Simulation summary

CdAsO2Cl (P2_1/m, No. 11) by PBEsol+D3(BJ) -> electron effective mass 0.82 m_0
Ga2AlAsN2 (P3m1) by AM05 -> DOS near EF (about ±0.2 eV) 0.153 states/eV per atom
Ag2CuSiTe4 (I-42m, No. 121), +1% uniaxial strain along [001] by LDA -> DOS near EF (about ±0.2 eV) 0.490 states/eV per atom
ordered Sn0.1Ge0.2Si0.7 (R3m, No. 160) by PET-OMat-S (machine-learned potential) -> mean atomic volume 22.4 Å^3/atom
YAP (YAlO3) by PET-OMat-S (machine-learned potential) -> mean atomic volume 10.4 Å^3/atom [expt.: YAlO3 (P63/mmc): volume = 12.34 Å³/atom (diffraction)]
MnGa (P2_13, No. 198), on the lattice of MnSi by PBEsol (remark: without LO-TO splitting) -> highest phonon wavenumber at q = 0 (without LO–TO splitting) 391 cm⁻¹
tetragonal SrCuO2, +2.25% uniaxial strain along [100] by PET-OMAD-S (machine-learned potential) (remark: without LO-TO splitting) -> highest phonon wavenumber at q = 0 (without LO–TO splitting) 536 cm⁻¹ [expt.: unstrained SrCuO2 (Cmcm): highest zone-centre phonon = 580 cm⁻¹ (single crystal, polarized far-infrared reflectivity fit)]
HfPt2 (I4/mmm, No. 139) by PBEsol -> formation energy per atom -1.01 eV per atom
InGa2N3 (I-4m2, No. 119), +3% uniaxial strain along [001], other dimensions held by r2SCAN -> energy relative to the unstrained structure 8.557 meV per atom, applied uniaxial stress (σ > 0 for tension) 7.327 GPa
ordered Si0.5Ge0.5Cl2 (Pmn2_1, No. 31), +3% biaxial strain in the (100) plane by HSE06+D3 -> unit cell dimension a 4.071 Å, lattice constant b 6.998 Å, unit-cell edge length c 13.54 Å, density 2.087 g cm⁻³, mean NN distance 2.090 Å, shortest bond length from Ge to its first coordination sphere 2.146 Å
Pb3GeO6 (R-3, No. 148), on the lattice of Pb3SnO6 by M11 -> calculated direct band gap 5.646 eV
Ta2NbSi (Ama2), -0.5% biaxial strain in the (010) plane by HSE06 -> calculated E_gap 0.00 eV